First-principles data

Within r2SCAN, Rh3Y2Si5 [C2/c] is found to have a volume of 16.3 Å³/atom. ReNClF5 [P21/m] was studied in r2SCAN+rVV10, where its volume equals 15.3 Å³/atom. Within r2SCAN+rVV10, RuRbOF4 [C2/m] is found to have a volume of 14.4 Å³/atom. When SbOF (Pnma) is measured, the volume is 16.62 Å³/atom (diffraction). L-antimony(III) oxyfluoride was studied in r2SCAN+rVV10, where its volume equals 16.5 Å³/atom.